K2LiMnH6 in P-3m1
functional: r²SCAN+rVV10
theoretical band gap: 0.76 eV

NbAs2 in C2/m, -3% biaxial strain in the (100) plane, other dimensions held
functional: HSE06
theoretical band gap: 0.00 eV
observed: unstrained NbAs2 (C2/m): band gap = 0 eV (a metal, no gap)